Computed values

According to r2SCAN, Lu13Co18H24 (P4/mmm) (remark: the magnetic order is undecided) has a net spin moment of 0.58 μ_B/atom.
At the r2SCAN level, hcp Co (P63/mmc) shows a net spin moment of 1.75 μ_B/atom. Experiment gives Co (P63/mmc) a saturation moment per atom of 1.72 μB (single crystal, Magnetization curves down to 2.4 K).